{"formula": "cubic WO3", "sg": "#221", "case": "(001) biaxial strain, ε = -0.5%", "xc": "DFT-PBEsol", "volume [Å³ per atom]": 13.6, "experimental value": "unstrained WO3 (P21/c): volume = 13.22 Å³/atom (diffraction)"}